Mo3Cr3Si2 (R32) by PBEsol → unit cell dimension a 6.627 Å, c 8.106 Å, calculated density 8.079 g/cc, average nearest-neighbor distance 2.399 Å
B8 Cr1 Fe1 (P2/m, #10), +1.2% biaxial strain parallel to (001) by PBEsol → largest B–ligand distance in the first coordination shell 2.258 Å, ε<sub>zz</sub> (z normal to the (001) plane) -0.271 %
Ge3 S1 Se1 Te1 (P3m1, #156) by LDA (remark: doubtful: the gap is so narrow that the bands may be inverted) → hole conductivity effective mass (directional harmonic mean) 0.137 m_0
Ag5 In3 O4 (Cm, #8) by PBEsol0 → calculated E<sub>g</sub>^dir 0.372 eV
vacancy-ordered double perovskite Rb<sub>2</sub>TiCl<sub>6</sub> (Fm-3m, #225) by PBE → calculated energy band gap 2.18 eV
B2 GdMg (Pm-3m) by r²SCAN → net magnetic moment μ 3.96 μB per atom [expt.: net moment = 2.5 μB/atom (roughly, the net moment of a canted state, at a low temperature, by magnetisation measurements)]
O6 Sr2 Ti1 Zr1 (P4/mmm, #123), ordered P4/mmm structure with 67% unlike-atom pairs by PBEsol → calculated energy band gap 2.40 eV
Be3 Cd1 S2 Te2 (R3m, #160) by PBE (remark: without LO-TO splitting) → highest-frequency Γ mode without LO–TO splitting 585 cm^-1